Calculated properties

DFT-r2SCAN gives Na2HgSiS4 [I-4] a bulk elastic modulus of 36 GPa.
DFT-PBEsol gives nickel iridium germanide (Ni2Ir3Ge3) [Pbam] a bulk elastic modulus of 193 GPa.
DFT-r2SCAN predicts that the W-Ni-Sn compound WNi6Sn [P-3m1] has a bulk elastic modulus of 216 GPa.
DFT-r2SCAN gives Sr2CrWO6 double perovskite [I4/m] a bulk elastic modulus of 183 GPa.
Experiment gives NbCr2 (Fd-3m) a bulk modulus of 229.4 GPa (experiment quoted from Chu et al. 1995). DFT-r2SCAN gives C15 NbCr2 [Fd-3m] a bulk elastic modulus of 243 GPa.
r2SCAN+rVV10 gives Cs2LiLuCl6 [Fm-3m] a bulk elastic modulus of 27 GPa.
r2SCAN+rVV10 gives HfOS [P2_13] a bulk elastic modulus of 156 GPa.
r2SCAN+rVV10 gives PdSeS [P2_1] a bulk elastic modulus of 44 GPa.
r2SCAN+rVV10 gives PbNb2Mo4S12 [Pnnm] a bulk elastic modulus of 54 GPa.
r2SCAN+rVV10 gives barium strontium carbide (BaSrC3) [P-1] a bulk elastic modulus of 58 GPa.
DFT-r2SCAN gives YScN2 [Fd-3m] a bulk elastic modulus of 187 GPa.
DFT-r2SCAN predicts that the Mn-Al compound MnAl [Pmma] has a bulk elastic modulus of 92 GPa.
DFT-r2SCAN gives scandium cobalt germanide (Sc12Co6Ge) [Im-3] a bulk elastic modulus of 80 GPa.
r2SCAN+U predicts that KMn2(PO4)3 [R-3] has a bulk elastic modulus of 78 GPa.
r2SCAN+U gives strontium manganese iron oxide (Sr3MnFeO6) [Cmcm] a bulk elastic modulus of 124 GPa.
r2SCAN+rVV10 gives Mg19GeSe6S14 [I4/m] a bulk elastic modulus of 76 GPa.
DFT-r2SCAN predicts that the Mn-Co-Zn compound Mn15Co21Zn2 [P-1] has a bulk elastic modulus of 152 GPa.
DFT-r2SCAN predicts that the Hf-Pd compound HfPd3 [P6_3/mmc] has a bulk elastic modulus of 194 GPa.
DFT-r2SCAN predicts that CaPaSb2 [P4/mmm] has a bulk elastic modulus of 59 GPa.
r2SCAN+rVV10 predicts that potassium bismuth sulfide (KBiS2) [Fd-3m] has a bulk elastic modulus of 48 GPa.
DFT-r2SCAN gives zinc niobium oxide (ZnNb35O36) [Pmmm] a bulk elastic modulus of 252 GPa.
DFT-PBEsol predicts that rubidium nickel phosphide (RbNi2P4) [I4/mmm] has a bulk elastic modulus of 101 GPa.
DFT-r2SCAN gives Ba2Ca3Si2N6 [C2/m] a bulk elastic modulus of 86 GPa.
DFT-r2SCAN gives titanium oxide (Ti3O) [P6_322] a bulk elastic modulus of 166 GPa.
DFT-r2SCAN predicts that Cu7InAl6O14 [P63/m] has a bulk elastic modulus of 179 GPa.
r2SCAN+U gives zinc iron aluminum oxide (Zn2FeAl3O8) [R-3m] a bulk elastic modulus of 204 GPa.
DFT-r2SCAN predicts that cesium scandium telluride (CsSc3Te4) [R-3m] has a bulk elastic modulus of 42 GPa.
DFT-PBEsol gives W2AlGeB2 [Amm2] a bulk elastic modulus of 237 GPa.
r2SCAN+rVV10 predicts that ordered Na0.5Li0.5Mg2Ga0.5Al0.5Te4 [P-42m] has a bulk elastic modulus of 34 GPa.
r2SCAN+D4 predicts that Ge2Si5H2 [Cm] has a bulk elastic modulus of 23 GPa.
DFT-r2SCAN gives NaInO2 [R-3m] a bulk elastic modulus of 105 GPa.
r2SCAN+rVV10 predicts that lithium copper boride (Li4CuB4) [P-3m1] has a bulk elastic modulus of 48 GPa.